First-principles data

Cs3K3Sb2 (R-3m)
functional: DFT (r2SCAN)
ΔEf: -0.37 eV atom⁻¹

BaCeFe2O6 (No. 123)
functional: DFT-PBEsol
remark: doubtful
magnetization M: 0.52 μB/atom

BaSr2Sc2O6 (No. 139)
functional: DFT (r2SCAN)
hole eff. mass (directional harmonic avg.): 1.367 m0

NbMoWPt2Si6 (No. 1), ordering with P1 symmetry, 0% of pairs unlike
functional: DFT (r2SCAN)
mean atomic volume: 14.5 Å³ per atom

Ga7PAs6 (No. 160)
functional: rev-vdW-DF2
hole eff. mass (directional harmonic avg.): 0.075 m0

Sr2CoO3Cl (No. 129), alternating spin-up and spin-down (100) planes
functional: hybrid DFT (HSE06)
max. atomic spin moment ms: 3.133 μ_B
lab value: Sr2CoO3Cl (P4/nmm): ordered moment = 2.82 μB (for Co, 3 K, neutron powder diffraction)

niobium monoxide (NbO) (No. 221)
functional: DFT (r2SCAN)
lattice constant a: 4.217 Å
density: 7.233 g/cm^3
average nearest-neighbor distance: 2.109 Å
minimum first-shell distance around Nb: 2.109 Å
maximum first-shell Nb–neighbour separation r_max: 2.109 Å
lab value: a = 4.21 Å (vacancy-ordered rocksalt (Nb3O3)), density = 7.3 g/cm³ (X-ray)

V2Se3SH2 (R3m)
functional: r²SCAN+D3(BJ)
hole eff. mass (directional harmonic avg.): 1.960 m0
energy difference ΔE with respect to the Pm ordered configuration: -1.580 meV/atom

Mg2STe (No. 1)
functional: SevenNet-l3i5 (machine-learned potential)
energy difference ΔE with respect to the I-42d ordered configuration: 12.00 meV/atom

carbon dioxide-III (No. 64)
functional: DD-r²SCANH
theoretical band gap Eg: 11.90 eV

CsBe4As3 (No. 123), -3% uniaxial strain parallel to [001]
functional: hybrid DFT (HSE06)
lattice constant a: 3.813 Å
cell parameter along the c axis: 10.09 Å
density: 4.457 g/cm^3
average nearest-neighbor distance: 2.439 Å
minimum first-shell distance around Be: 2.251 Å
maximum first-shell Be–neighbour separation r_max: 2.870 Å

Fe6PtPd (No. 225), uniaxial [001] strain of +1.5%, laterally clamped
functional: MS2
magnetization M: 2.24 μB/atom

IrPtAg2Al4 (No. 99), +3% uniaxial strain parallel to [100]
functional: DFT (r2SCAN)
cell parameter along the c axis: 13.89 Å
density: 9.732 g/cm^3
average nearest-neighbor distance: 2.677 Å
minimum first-shell distance around Al: 2.581 Å
maximum first-shell Al–neighbour separation r_max: 3.092 Å
average transverse strain: -1.340 %

Ta4RhFe3 (No. 123)
functional: DFT-PBEsol
magnetization M: 0.42 μB/atom

Fe6Co (No. 166), pressure: 4.5 GPa
functional: rVV10
mean atomic volume: 11.3 Å³ per atom

Mn2Fe5Co (No. 156)
functional: MEAM (force field)
lowest optical-branch frequency at the BZ center (negative for an imaginary mode): 41.26 cm-1

Pt2Pd3Cu (No. 123)
functional: hybrid DFT (HSE06)
theoretical band gap Eg: 0.00 eV

BaMg2P2 (No. 139)
functional: DFT (r2SCAN)
hole eff. mass (directional harmonic avg.): 0.548 m0

RbInI4O12 (No. 5), (001) plane strained biaxially by +1%
functional: DFT-PBEsol
theoretical band gap Eg: 3.04 eV

Au5Mn2Sb (I4/mmm)
functional: r²SCAN+rVV10
electronic DOS in a window of about ±0.2 eV centered on the Fermi energy: 0.363 states/eV per atom
max. atomic spin moment ms: 4.315 μ_B

CsEuTe2 (No. 194), uniaxial [0001] strain of +2.4%, laterally clamped
functional: PBEsol+SOC
magnetization M: 1.55 μB/atom

BaAu2VSe4 (I222), spins alternating (110) planes
functional: hybrid DFT (HSE06)
remark: doubtful
theoretical band gap Eg: 0.33 eV

TaV3Pd4 (No. 25)
functional: DFT-PBEsol
theoretical band gap Eg: 0.00 eV

AgAlGeS4 (No. 82), -2% uniaxial strain parallel to [001]
functional: PET-OMAD-S+D3(BJ) (machine-learned potential)
mean atomic volume: 20.7 Å³ per atom